First-principles data

With hybrid DFT (HSE06), we obtain for TiPd (P4/nmm) (remark: doubtful) an average Fermi velocity of 2.948 10⁵ m/s.
With LDA (VWN), we obtain for TiN (titanium nitride) (P6̄m2) a total magnetic moment per atom of 0.00 μB per atom.
Calculations on V₆Mo₃MnCr₂ (Cmmm) (-1.2% [010] uniaxial strain) with HSE12s+SOC yield a near-Fermi-level density of states (DOS, window half-width ≈ 0.4 eV) of 0.596 states/eV per atom.
Calculations on AlB₄P₃As₂ (R3m) with DFT (PBEsol) yield a G_Hill of 91.71 GPa, a Young's modulus (Voigt–Reuss–Hill average) of 221.9 GPa, an elastic stiffness constant C11 of 255.8 GPa, an elastic stiffness constant C12 of 47.91 GPa, an elastic stiffness constant C13 of 56.52 GPa and an elastic stiffness constant C33 of 322.2 GPa.
With DFT (r2SCAN), we obtain for CrMn2Ga (Fm-3m) (+2.4% biaxial strain in the (001) plane) (remark: doubtful: the run may have ended in a false, metastable or unconverged electronic or spin state) a near-Fermi-level density of states (DOS, window half-width ≈ 0.2 eV) of 0.889 states/eV per atom, an average Fermi velocity of 3.745 10⁵ m/s, a spin polarisation in the vicinity of the Fermi level of -40.25 %, a highest spin moment of any atom of 3.929 μ_B, a strain-induced change in total energy of 0.027 meV/atom and an average of the two in-plane principal stresses (tension taken as positive) of 0.040 GPa.
With hybrid DFT (HSE06), we obtain for Ta3C2As (P63/mmc) a formation energy per atom of -0.67 eV per atom.
With DFT (PBEsol), we obtain for CsCaP (P4/nmm) (-1% biaxial strain in the (001) plane) (remark: without LO-TO splitting) a highest Γ-point phonon frequency of 249 cm^-1.
Calculations on Zr₆HfAl (P6̄m2) (constrained to the Ti₆HfAl lattice) with TM yield a near-Fermi-level density of states (DOS, window half-width ≈ 0.2 eV) of 0.595 states/eV per atom.
With HSE06+D3(BJ), we obtain for AlSbSiS (P3m1) (remark: doubtful) a harmonic average of the effective mass of holes over crystal directions of 0.221 m_e.
Calculations on GaAl₂InPAs₃ (Pm) with hybrid DFT (HSE06) yield a mean nearest-neighbour (NN) distance of aluminum for a coordination number of 4 of 2.451 Å and a mean nearest-neighbour (NN) distance of indium for a coordination number of 4 of 2.593 Å.
With PET-MAD-S 1.6 (machine-learned potential), we obtain for AlB₄N₅ (I4̄m2) (remark: without LO-TO splitting) a highest Γ-point phonon frequency of 1190 cm^-1.
Calculations on Ta₂HfC₃ (Immm) with SG4 yield a near-Fermi-level density of states (DOS, window half-width ≈ 0.2 eV) of 0.273 states/eV per atom.
Calculations on Nb2S (P4/nmm) (+1% uniaxial strain along [110]) with SCAN+rVV10 yield a near-Fermi-level density of states (DOS, window half-width ≈ 0.2 eV) of 0.621 states/eV per atom, a strain-induced change in total energy of 1.276 meV/atom and a uniaxial normal stress (compression negative) of 2.663 GPa.
Calculations on Nb₄Rh₄Sn₃Sb (P4̄3m) (constrained to the Nb₄Rh₄Bi₃Sb lattice) with hybrid DFT (HSE06) yield a near-Fermi-level density of states (DOS, window half-width ≈ 0.4 eV) of 0.792 states/eV per atom.
With DFT (r2SCAN), we obtain for MgZn4Te3Se2 (P1) a V/N of 27.0 Å³ per atom.
With MACE-MPA-0 (machine-learned potential), we obtain for ScZnAlO₄ (R3m) (remark: without LO-TO splitting) a highest Γ-point phonon frequency of 665 cm^-1.
Calculations on Y₂CuAl (P4/mmm) with DFT (PBEsol) yield an elastic stiffness constant C13 of 57.61 GPa, an elastic stiffness constant C33 of 107.5 GPa, an elastic stiffness constant C44 of 50.02 GPa, an isotropically averaged Drude plasma energy of 3.588 eV, an in-plane Drude plasma frequency of 3.279 eV and a c-axis unscreened plasma energy of 4.137 eV.
With hybrid DFT (HSE06), we obtain for Y₂ScCu₂AgO₆ (C2) (remark: doubtful: it includes the strain energy of another functional's geometry) a mixing enthalpy with respect to C2/m Y₂ScCu₃O₆ and C2/m Y₂ScAg₃O₆ of 13.67 meV/atom.
With PET-OMat-S (machine-learned potential), we obtain for TiCr₂CN₂ (P3m1) an elastic stiffness constant C44 of 200.3 GPa, a Poisson's ratio ν_H in the Hill approximation of 0.229, a polycrystalline longitudinal sound velocity of 10.04 km/s, a speed of sound (shear waves, polycrystal) of 5.949 km/s and a Debye temperature from elastic constants of 956.6 K.
With DFT (PBEsol), we obtain for LiCu3TiTe4 (P-43m) a wavenumber of the lowest-lying optical phonon at the Brillouin zone centre (negative if imaginary) of 55.26 cm^-1.
Calculations on TaPt (P4/mmm) with WC yield a V/N of 15.9 Å³ per atom.
Calculations on Cu2CdSiS4 (Pmn21) (at 7.5 GPa) with MACE-MPA-0 (machine-learned potential) yield a V/N of 18.1 Å³ per atom. As measured, Cu2CdSiS4 (Pmn21) at ambient pressure has a volume of 19.24 Å³/atom (diffraction).
With SevenNet-0 (machine-learned potential), we obtain for B20 RuGe (P2₁3) (uniaxial [110] strain of +1%, laterally clamped) a strain-induced change in total energy of 0.712 meV/atom and a uniaxial normal stress (compression negative) of 1.663 GPa.
Calculations on PtAuIn₂ (P3̄m1) with DFT (r2SCAN) (remark: doubtful) yield a ρ_0λ averaged over transport directions of 10.39 10⁻¹⁶ Ω m² and a (ρλ)_c of 17.17 10⁻¹⁶ Ω m².
Calculations on CsKTl₂O₂ (Cm) with DFT (PBEsol) yield a Debye temperature from elastic constants of 147.6 K.
With rev-vdW-DF2, we obtain for RuAl2 (Fddd) (-0.5% biaxial strain in the (100) plane) a strain-induced change in total energy of 0.830 meV/atom and an average of the two in-plane principal stresses (tension taken as positive) of -1.922 GPa.
Calculations on Be₄SO₃ (Amm2) ((001) biaxial strain, ε = +1%) with DFT (PBEsol) yield a static ε_r of 9.3.
With DFT (PBEsol), we obtain for ScFe₄Au (F4̄3m) an elastic stiffness constant C44 of 98.55 GPa, a highest spin moment of any atom of 2.153 μ_B, a Poisson's ratio ν_H in the Hill approximation of 0.273, a polycrystalline longitudinal sound velocity of 5.362 km/s, a speed of sound (shear waves, polycrystal) of 2.998 km/s and a Debye temperature from elastic constants of 420.4 K.
Calculations on W₂RuNi (Pmm2) (-1% [001] uniaxial strain) with r²SCAN-L (remark: doubtful: the average over energy may be far from the value at the Fermi level itself, and can even change the other way) yield a near-Fermi-level density of states (DOS, window half-width ≈ 0.2 eV) of 0.918 states/eV per atom.
With DFT (r2SCAN), we obtain for Cu₂AgSn₂ (P3̄m1) a ρ of 8.372 g/cm³, a mean distance to the closest neighbouring atom of 2.682 Å, an a-axis length of 4.428 Å, a c lattice constant of 5.519 Å and a mean bond length between the Cu site and its 8 nearest neighbours of 2.719 Å.
Calculations on Mn₆Bi₃SeS₂ (C2/m) with DFT (r2SCAN) yield a near-Fermi-level density of states (DOS, window half-width ≈ 0.4 eV) of 0.297 states/eV per atom, a spin polarisation in the vicinity of the Fermi level of -1.03 %, an ω_max(Γ) of the simulation cell of 220.9 cm^-1, a highest spin moment of any atom of 4.386 μ_B and a mixing enthalpy with respect to R3̄m Mn₂BiS and R3̄m Mn₂BiSe of 2.618 meV/atom.
With PET-OMAD-S (machine-learned potential), we obtain for Sc₃In₃GaN₇ (R3m) a V/N of 11.5 Å³ per atom.